Simulation summary

orthorhombic Sc<sub>2</sub>Te<sub>3</sub> (Fddd); r²SCAN; cell volume per atom 30.4 Å³/atom; vs lab value: volume 29.41 Å³/atom (298 K, diffraction)
orthorhombic MoCrLaN<sub>4</sub> (Pnma); r²SCAN; maximum local magnetic moment 2.45 μ_B; magnetic polarization J 0.00 T; energy of the lowest non-ferromagnetic order relative to the ferromagnetic state -3.4 meV per magnetic atom
LaTiSbS6 (P-1); r2SCAN+rVV10; calculated bandgap energy 1.25 eV
monoclinic VIn<sub>2</sub>AsSe<sub>6</sub> (Pc); r2SCAN+rVV10; ΔH<sub>f</sub> -0.57 eV atom⁻¹